Calculated properties

crystal  space group  system  functional  average volume per atom [Å3/atom]  experiment
tetragonal barium niobium tin oxide Ba2NbSnO6  P4/mmm  -  MACE-MPA-0 (machine-learned potential)  14.8  -
rhombohedral cadmium zinc selenide Cd3Zn4Se7  R3m  +1% biaxial strain in the (0001) plane  Stillinger-Weber (force field)  25.1  -
monoclinic Hf1 Pt1 S1 Se3 Te2 Zr1  Cm  -  BEEF-vdW  27.5  -
orthorhombic Mg1 S2 Te2 Zn3  Amm2  -  HISS  24.7  -
monoclinic As2 Bi1 Cd2 Sb1 Sn2  C2  -  HSE06 hybrid DFT  32.2  -
tetragonal Ru-In compound RuIn3  P4_2/mnm  -1.2% biaxial strain in the (110) plane  r2SCAN meta-GGA  22.1  -
rhombohedral Ga1 In4 P2 Sb3  R3m  +2% biaxial strain in the (0001) plane  SevenNet-l3i5+D3(BJ) (machine-learned potential)  30.5  -
orthorhombic tungsten monoboride  -  -2.4% uniaxial strain along [010]  HSE06 hybrid DFT  10.2  unstrained WB (I41/amd): volume 10.27 Å³/atom (diffraction)